Simulation summary

ZnPb4Te2Se3 (space group Cm, no. 8) by WC (remark: doubtful: it includes the strain energy of another functional's geometry) → E_f -0.4 eV/atom
Y2SO6 (space group I-42m, no. 121) by MACE-MPA-0 (machine-learned potential) → shear modulus (VRH average) 35.17 GPa, aggregate Young's modulus Y (VRH) 96.49 GPa, elastic stiffness constant C11 185.9 GPa, elastic stiffness constant C12 97.83 GPa, elastic stiffness constant C13 87.94 GPa, elastic stiffness constant C33 209.9 GPa
Zr3Cu (space group Pm-3m, no. 221) by optB88-vdW → E_f 0.0 eV/atom
Pd3Ge (space group Fm-3m, no. 225) by DFT-PBEsol → E_f -0.3 eV/atom
AgCNS (space group C2/c) by DFT (r2SCAN) → volume per atom 18 Å^3/atom; vs lab value: volume = 17.71 Å³/atom (diffraction)
NaBa4Ta3O12 (space group Im-3m, no. 229) by r2SCAN+rVV10 (remark: doubtful) → harmonic mean of the directional hole effective masses 3.463 m0
Ca2Au2AsSb (space group P3m1), +3% biaxial strain in the (0001) plane by DFT (LDA) → near-Fermi-level density of states (DOS, window half-width ≈ 0.2 eV) 0.096 states/eV per atom
Na2ScInCl6 (space group R3, no. 146), +1.5% uniaxial strain along [1-100] by hybrid DFT (HSE06) → calculated band gap Eg 3.7 eV